Simulation summary

DFT-PBE run on WMo2 in I4/mmm finished: volume = 16 Å^3/atom
MEAM (force field) run on Mn2FeNi in P4/mmm, -1.5% biaxial strain in the (100) plane finished: volume = 12 Å^3/atom
DFT-PBEsol run on MoWO5 in Amm2 finished: volume = 13 Å^3/atom
PBE+D3(BJ) run on V2SSe2 in P-3m1, at 2 GPa finished: volume = 20 Å^3/atom
DFT-PBEsol run on LiRhAl2 in Fm-3m finished: volume = 13 Å^3/atom [expt.: volume = 13.35 Å³/atom (diffraction)]
PBE+D3(BJ) run on MgZnO2 in Pmma finished: volume = 11 Å^3/atom
WC run on LaFe3Sn2 in P6/mmm, +1.6% biaxial strain in the (0001) plane finished: volume = 19 Å^3/atom
rigid-ion Morse (force field) run on CaTiO3 in P4mm (remark: doubtful) finished: volume = 11 Å^3/atom [expt.: CaTiO3 (Pnma): volume = 11.18 Å³/atom (298 K, diffraction)]
DFT-PBE run on In3GaAs4 in R3m, +1.2% uniaxial strain along [0001] finished: volume = 28 Å^3/atom
DFT-PBE run on Li2SnF6 in P-31m finished: volume = 11 Å^3/atom
DFT (LDA) run on HfMoN2 in P-6m2 finished: volume = 10 Å^3/atom
MACE-MPA-0 (machine-learned potential) run on Hf4TiCN4 in R3m, -3% biaxial strain in the (0001) plane finished: volume = 11 Å^3/atom